| formula | space group | system | method | calculated VBM–CBM gap [eV] | observed |
|---|---|---|---|---|---|
| indium gallium nitride InGaN₂ | No. 156 | -1% uniaxial strain parallel to [0001] | GW (G0W0@PBEsol) | 1.14 | In0.5Ga0.5N (alloy, wurtzite, P63mc): band gap 1.75 eV (film, 295 K, optical absorption) |
| tetragonal zircon BVO | - | - | LDA+U | 2.71 | - |